First-principles data

* wurtzite CuI: GGA-PBEsol bulk elastic modulus 49 GPa; vs experiment: CuI (F-43m): bulk modulus 36.6 GPa (powder, high-pressure neutron diffraction)
* rock-salt YS: GGA-PBEsol (remark: without LO-TO splitting) top zone-centre optical mode 299 cm⁻¹